Within PET-OMAD-S (machine-learned potential), Pb3Ge2Si (P3m1) is found to have an energy of formation of 0.33 eV per atom. Within DFT-LDA, cubic Ni3Sc (#221) is found to have a density of states within about 0.4 eV of the Fermi level of 1.003 states/eV per atom, a spin polarisation near the Fermi level of -24.69 % and a largest spin moment on one atom of 0.185 μB. The Cl_S defect (next to 3 Cd and 3 Mg) in rhombohedral ZnCdMg2S4 (#166) (with 25% chlorine) was studied in revPBE (remark: doubtful), where its net spin moment of the cell equals 0.250 μB and its largest spin moment on one atom equals 0.159 μB. Within DFT (PBE), the (11-20) surface of Ga2Al2Sb3As (R3m) (6.5 Å film) is found to have a calculated band gap of 0.15 eV. The C_N defect (next to 3 Al and 1 In) in trigonal Al3InSc2N6 (#157) (1 out of 18) was studied in DFT (PBE) (remark: doubtful: it includes the strain energy of another functional's geometry), where its substitution energy equals 3.86 eV. The (100) surface of Ga4AlAs5 (Imm2) (6.0 Å film) was studied in HSE06@PBE, where its ionization potential equals 5.48 eV. A two-dimensional structure of rhombohedral CdCl2 (#166) (4 layers thick) was studied in LDA (VWN), where its calculated band gap equals 3.26 eV. In the lab, bulk CdCl2 (R-3m) shows a band gap of 6.4 eV (single crystal, near-normal-incidence reflectance). The (0 0 1) facet of orthorhombic PbSO3 (#62) (13.5 Å thick layer) was studied in DFT (PBEsol), where its calculated band gap equals 3.48 eV. Within DFT (PBE), tetragonal Ti5C2N3 (#139) is found to have a lattice constant a of 3.026 Å and a lattice constant c of 21.42 Å. Within rev-vdW-DF2, the Bi_Te defect (next to 3 Sb) in rhombohedral GeSb2Se2Te2 (#160) (1 out of 8) is found to have a substitution energy of 0.31 eV. Within DFT (PBEsol), the (110) surface of ZrTiN2 (P4/mmm) (8.9 Å film) is found to have a work function of 2.16 eV. BiBr (C2/m) was studied in PBE+D3(BJ), where its energy of formation equals -0.61 eV per atom. The (1 0 0) facet of orthorhombic Ga2InAs3 (#44) (8.2 Å thick layer) was studied in HSEsol, where its ionization potential equals 5.36 eV. trigonal Al2Ru3Si (#164) was studied in DFT (PBE) (remark: doubtful: it includes the strain energy of another functional's geometry), where its energy of mixing from RuAl and RuSi in the Pm-3m structure equals -53.34 meV/atom. Within LAK, the (1 1 0) facet of zinc blende BP (#216) (6.4 Å thick layer) is found to have an ionization potential of 6.09 eV. Within DFT (PBEsol), TiO2(B) (C2/m) is found to have a shortest distance between two atoms of 1.769 Å. The (0001) facet of trigonal SnMoSi (#153) (7.0 Å thick layer) was studied in HSE03, where its work function equals 4.29 eV. R-MnO2 was studied in DFT (PBE) (remark: not the ground state), where its net moment equals 1.00 μB per atom. Within DFT (PBE), vanadium replacing Nb (site 2 of 2) in hexagonal Nb3TaN4 (#187) (1 out of 12) is found to have a density of states within about 0.4 eV of the Fermi level of 0.120 states/eV per atom. A sheet of GaAlO3 (R3m) (2 layers) was studied in PET-OMAD-S+D3(BJ) (machine-learned potential) (remark: doubtful: the reference from which the result counts may be unsound), where its cleavage energy equals 1.25 J/m². Within DFT (PBEsol), the (0 1 0) facet of orthorhombic Ti2ZrHf2N5 (#44) (6.6 Å thick layer) is found to have a mean distance to the nearest neighbour of 2.127 Å, a distance between the film's outermost nuclei of 4.617 Å and a shortest distance between two atoms of 1.998 Å. The (11-20) facet of rhombohedral Ba2PCl (#166) (4.6 Å thick layer) was studied in r2SCAN meta-GGA, where its surface energy equals 0.53 J/m². Within DFT (PBEsol), LiSrAlIn2P4 (P-42m) is found to have an energy of formation of -0.45 eV per atom. trigonal Ga2FeS4 (#164) was studied in LDA (VWN), where its density of states within about 0.2 eV of the Fermi level equals 0.659 states/eV per atom, its spin polarisation near the Fermi level equals -43.88 % and its largest spin moment on one atom equals 3.184 μB. The V_Zr⁰ defect in cubic Zr3SiO8 (#215) (48 atoms/cell) was studied in HSE06@PBE, where its calculated widest gap near the Fermi level equals 3.548 eV, its calculated gap between filled and empty levels equals 1.754 eV, its net spin moment of the cell equals 4 μB and its largest spin moment on one atom equals 0.413 μB. tetragonal MnNaAs (#129) was studied in DFT (PBE), where its calculated widest gap near the Fermi level equals 0.362 eV and its calculated gap between filled and empty levels equals 0.362 eV. Within DFT (PBEsol), the N_O defect (site 3 of 3) in orthorhombic Ti2SrBaO6 (#38) (with 8.33% nitrogen) is found to have a lattice constant a of 7.920 Å, a lattice constant b of 5.592 Å, a lattice constant c of 5.600 Å, a mean distance from the doped site to its 2 nearest neighbours of 1.955 Å and a change in volume per atom of 0.678 %. The (11-20) facet of wurtzite SiGe (#186) (11.9 Å thick hydrogen-passivated film) was studied in DFT-LDA, where its calculated band gap equals 1.09 eV. In experiments on Si0.5Ge0.5 (alloy, amorphous), the optical gap is 1.45 eV (film, hydrogenated a-Si,Ge:H, about 50 at.% Ge, glow discharge, Tauc plot). Within r2SCAN meta-GGA, the (1 0 0) facet of orthorhombic NiTiSi2 (#31) (9.5 Å thick layer) (remark: doubtful: it includes the strain energy of another functional's geometry) is found to have a surface energy of 1.47 J/m². Within HSE06 hybrid DFT, the V_O⁰ defect (next to 3 Hf and 1 Zr) in monoclinic TiZrHf2O8 (#6) (24 atoms/cell) is found to have a calculated widest gap near the Fermi level of 2.946 eV and a calculated gap between filled and empty levels of 1.286 eV. Within rev-vdW-DF2, monoclinic Sn2Ge2SSe3 (#6) is found to have an energy of formation of -0.38 eV per atom. The (0 0 1) facet of monoclinic Be2Na2O3 (#14) (12.3 Å thick layer) was studied in r2SCAN meta-GGA, where its electron affinity equals 1.19 eV.